- LaSiO (R-3m): HSE06 computed smallest direct gap 1.234 eV, hole mass (harmonic mean over directions) 1.267 m_e, median energy of the optical transitions 3.963 eV
- NiLaO6Br (P312), spins parallel: AM05 largest spin moment on one atom 1.472 μB
- Ru3Mo3Ni2 (P4mm), on the lattice of W3Mo3Ni2: WC computed band gap 0.00 eV
- Li2Ta2SeTe3 (P3m1), at 2 GPa: r²SCAN volume 20.8 Å³/atom
- NiUBa2O6 (Fm-3m): MACE-MPA-0 (machine-learned potential) bulk modulus 108 GPa
- 2H-WTe2, -1.5% uniaxial strain along [11-20]: HSE06 computed band gap 1.22 eV; vs lab value: WTe2 (6-layer polytype, Pmn21): band gap 0.03 eV (film, doped, 2 layers, 10 K, ARPES)
- tetragonal SrHfO3 (I4/mcm): r²SCAN mean electron effective mass 0.61 m_e
- CsCl-type RhSc: PBEsol+DMFT largest lasting moment of a d shell in the paramagnet 0.039 μB, largest instantaneous moment of a d shell 1.174 μB, mass enhancement of the quasiparticles 1.058
- Nb3Sn2 (P4/mbm): r²SCAN formation energy 0.02 eV/atom
- Co2Fe3 (P-3m1): r²SCAN net magnetic moment 2.37 μB/atom
- SrBa3Ge2O6 (P-3m1), -1% biaxial strain in the (10-10) plane: PBEsol volume 18.1 Å³/atom
- Pb3MgSr2 (Cm): HSE06 volume 32.7 Å³/atom
- CrTi2N (P6_3/mmc): HSE06 (remark: doubtful: it includes the strain energy of another functional's geometry) formation energy -0.82 eV/atom
- Al3Cu3Pt (R3m): PET-MAD-S 1.6 (machine-learned potential) shear modulus (Hill average) 53.39 GPa, Young's modulus (Hill average) 139.7 GPa, elastic constant C11 174.8 GPa, elastic constant C12 79.75 GPa, elastic constant C13 91.38 GPa, elastic constant C33 232.7 GPa
- AlRbP (C2/m), -0.8% uniaxial strain along [010]: r²SCAN computed band gap 0.93 eV
- ZnRh7 (Fm-3m): PBEsol bulk modulus 271 GPa